{"formula": "TlAuSe3", "sg": "C2/c", "xc": "r2SCAN+rVV10", "volume [Å3/atom]": 27}
{"formula": "K2NiBr2Cl2", "sg": "I4/mmm", "xc": "r2SCAN+rVV10", "volume [Å3/atom]": 26}
{"formula": "NaMg2InS4", "sg": "I-42m", "xc": "r²SCAN", "volume [Å3/atom]": 25}
{"formula": "Hf2Fe3Ge", "sg": "P6_3/mmc", "xc": "r²SCAN", "volume [Å3/atom]": 15}
{"formula": "LiMn2TaO6", "sg": "P312", "xc": "r²SCAN", "volume [Å3/atom]": 11}
{"formula": "YFeGa4", "sg": "Pmma", "xc": "r²SCAN", "volume [Å3/atom]": 17}
{"formula": "FeH2BO3(OH)", "sg": "P-1", "xc": "r2SCAN+U+rVV10", "volume [Å3/atom]": 9}
{"formula": "Rb4BiO3I", "sg": "P3m1", "xc": "r2SCANh", "volume [Å3/atom]": 31}
{"formula": "NaMnO4", "sg": "I41/a", "xc": "GGA-PBE", "volume [Å3/atom]": 14}
{"formula": "LaEuNi4P4", "sg": "P4/mmm", "xc": "r²SCAN", "volume [Å3/atom]": 15}
{"formula": "Tl2Hg2CdTe4", "sg": "C2/c", "xc": "r2SCAN+rVV10", "volume [Å3/atom]": 32}
{"formula": "PbGeF8", "sg": "Cmmm", "xc": "r²SCAN", "volume [Å3/atom]": 13}
{"formula": "MgBeTe2", "sg": "Pmc2_1", "xc": "r2SCAN+rVV10", "volume [Å3/atom]": 28}
{"formula": "Sc2Pt2In", "sg": "Immm", "xc": "r²SCAN", "volume [Å3/atom]": 19}
{"formula": "KNb(PO4)2", "sg": "C2/m", "xc": "r²SCAN", "volume [Å3/atom]": 15, "experimental value": "KNb(PO4)2 (P21/c): volume = 14.96 Å³/atom (diffraction)"}
{"formula": "Na3CrCl6", "sg": "P-31c", "xc": "r²SCAN", "volume [Å3/atom]": 24}
{"formula": "Li4SiO4", "sg": "P-43m", "xc": "r²SCAN", "volume [Å3/atom]": 8}
{"formula": "LiLuO2", "sg": "C2/m", "xc": "r²SCAN", "volume [Å3/atom]": 12}
{"formula": "Tl7Fe2O2Cl8", "sg": "I4/mmm", "xc": "GGA-PBEsol", "volume [Å3/atom]": 24}
{"formula": "Mg3FeO4", "sg": "P-1", "xc": "r2SCAN+U", "volume [Å3/atom]": 10}
{"formula": "LiBaYSe3", "sg": "P2_1/m", "xc": "r2SCAN+rVV10", "volume [Å3/atom]": 27}
{"formula": "SrTiO3", "sg": "R-3c", "xc": "HSE", "volume [Å3/atom]": 12, "experimental value": "SrTiO3 (Pm-3m): volume = 11.85 Å³/atom (diffraction)"}
{"formula": "Tl5Mo6Te9", "sg": "Pm", "xc": "r²SCAN", "volume [Å3/atom]": 31}
{"formula": "Mo2CH", "sg": "P63/mmc", "case": "no spin", "xc": "r²SCAN", "volume [Å3/atom]": 10}